Simulation summary

Formula & Symmetry & System & measured & Method & Remark & Result \\
\hline
Fe3CoB4 & Pm & +3% uniaxial strain along [010], other dimensions held & - & DFT (PBE) & doubtful & E(ε) − E(0) 9.445 meV atom⁻¹ \\
NaCdP & P63mc, #186 & - & - & DFT (PBEsol) & doubtful: the gap is so narrow that the bands may be inverted & CBM effective mass 0.04 m_e \\
ScAl5N6 & C2/m, #12 & ε_[010] = +2%, uniaxial & - & DFT (PBEsol) & without LO-TO splitting & maximum zone-center phonon frequency (no LO-TO splitting) 741 1/cm \\
MnCu7Sb4 & Amm2, #38 & ε_[001] = -2%, uniaxial & - & DFT (PBE) & - & cell length a 4.065 Å; b-axis lattice constant 8.117 Å; c lattice constant 12.17 Å; mass per unit volume 8.159 g/cc; average distance from each atom to its closest neighbor 2.609 Å; min. Mn–1NN distance 2.597 Å \\
GaAlAsSb & R3m, #160 & biaxially strained by +1.6% in the (0001) plane & - & PBE+D4 & - & theoretical E_g 0.00 eV \\
LiFeP & P4/nmm, #129 & - & - & DFT (PBEsol) & - & D(E) averaged from about 0.2 eV below to about 0.2 eV above E_F 0.518 states/eV per atom \\
W5Mo & Cmmm & -2% uniaxial strain along [100] & - & EAM (force field) & - & average volume per atom 15.7 Å^3/atom \\
Ga5InN6 & R3 & - & - & PBEsol0 & - & theoretical lowest direct band-gap energy E_dir 3.235 eV \\
SnSb2Te4 & - & two-dimensional structure, biaxial strain ε_∥ = -0.8% & - & HSE06 hybrid DFT & doubtful: the step to a band edge, which was taken from another method's bands, may not hold here & IP 4.99 eV \\
Ag2As2S3Te3 & Cm & +0.5% biaxial strain in the (001) plane & - & DFT (PBE) & - & average volume per atom 30.9 Å^3/atom \\
1T-NiTe2 & P-3m1, #164 & - & - & r²SCAN+rVV10 & - & minimum optical phonon frequency ω_min at the Γ point (imaginary modes negative) 80.60 1/cm \\
In2GaAlO6 & R3, #146 & biaxially strained by -4.5% in the (0001) plane & - & DFT (PBEsol) & - & E(ε) − E(0) 62.83 meV atom⁻¹; average in-plane stress (tensile positive) -21.68 GPa \\
CuAu-ordered Ga2PAs & P-4m2 & +1.6% biaxial strain in the (001) plane, other dimensions held & - & MACE-MPA-0 (machine-learned potential) & - & E(ε) − E(0) 5.904 meV atom⁻¹; average in-plane stress (tensile positive) 2.555 GPa \\
SnS2 & Fd-3m, #227 & - & - & PBE+D3(BJ) & - & average volume per atom 23.0 Å^3/atom \\
monoclinic Gd2O3 & C2/m, #12 & biaxially strained by -2.4% in the (001) plane & unstrained Gd2O3 (Ia-3): volume 15.80 Å³/atom (293 K, diffraction) & CHGNet 0.3.0 (machine-learned potential) & - & average volume per atom 14.4 Å^3/atom \\
InSe & - & two-dimensional structure, +2.4% in-plane uniaxial strain perpendicular to the shortest lattice vector & - & DFT (PBEsol) & - & theoretical lowest direct band-gap energy E_dir 1.305 eV \\
ordered AlTe0.5Se0.5 & R3m, #160 & - & - & PBE+D3(BJ)+SOC & - & theoretical lowest direct band-gap energy E_dir 1.214 eV \\
calcite-type MnCO3 & - & - & ordered moment 5 μB (calcite, for Mn) & DFT-LDA & - & maximum atom-resolved spin moment 4.390 μ_B \\
WNb6 & Fmmm, #69 & - & - & PET-OMat-S (machine-learned potential) & - & average volume per atom 18.0 Å^3/atom \\
SnF4 & I4/mmm & -0.8% biaxial strain in the (001) plane & - & rev-vdW-DF2 & doubtful & directionally averaged hole effective mass (harmonic mean) 3.102 m_e \\
ordered InSe0.75S0.25 & P3m1, #156 & biaxially strained by +1.5% in the (0001) plane & - & PET-MAD-S 1.6+D3(BJ) (machine-learned potential) & - & E(ε) − E(0) 3.420 meV atom⁻¹; average in-plane stress (tensile positive) 1.232 GPa \\
rhombohedral GeTe & - & (0001) plane strained biaxially by -2.4%, remaining dimensions unchanged & unstrained GeTe (rhombohedral ferroelectric, R3m): highest zone-centre phonon 127 cm⁻¹ (Raman scattering) & MACE-MPA-0 (machine-learned potential) & without LO-TO splitting & maximum zone-center phonon frequency (no LO-TO splitting) 131 1/cm \\
FeNbO2Se2 & Cmmm & - & - & SCAN & not the ground state & D(E) averaged from about 0.2 eV below to about 0.2 eV above E_F 0.347 states/eV per atom; spin polarization near E_F -45.97 %; maximum atom-resolved spin moment 3.452 μ_B \\
Fe2PtPd & Pmmm, #47 & - & - & r²SCAN+rVV10 & - & net magnetic moment μ 1.75 μ_B/atom \\
VMnO3 & R32 & - & - & RPBE & - & net magnetic moment μ 1.20 μ_B/atom \\
MgScGaSnN4 & Pm, #6 & - & - & DFT (PBEsol) & without LO-TO splitting & maximum zone-center phonon frequency (no LO-TO splitting) 677 1/cm \\
ordered GeS0.5Se0.5 & R-3m, #166 & at a pressure of 0.5 GPa & - & DFT (PBEsol) & without LO-TO splitting & maximum zone-center phonon frequency (no LO-TO splitting) 200 1/cm \\
Ta3VN4O4 & Cm, #8 & - & - & RPBE & - & average volume per atom 13.4 Å^3/atom \\
HfZr2Ti3N6 & P3m1 & +1% biaxial strain in the (11-20) plane, other dimensions held & - & SevenNet-0 (machine-learned potential) & - & E(ε) − E(0) 3.959 meV atom⁻¹; average in-plane stress (tensile positive) 5.740 GPa \\
BaPbZr2O6 & Amm2, #38 & at a pressure of 12 GPa & - & r2SCAN meta-GGA & - & average volume per atom 13.8 Å^3/atom \\
ordered Si0.5Ge0.5 & R3m, #160 & - & - & DFT (PBEsol) & - & average volume per atom 21.2 Å^3/atom \\
RuCoPtSi6 & Imm2 & - & - & DFT (PBE) & - & mass per unit volume 6.572 g/cc; average distance from each atom to its closest neighbor 2.360 Å; cell length a 3.877 Å; b-axis lattice constant 5.926 Å; c lattice constant 11.52 Å; Pt-site bond length averaged over the 8 nearest neighbours 2.527 Å \\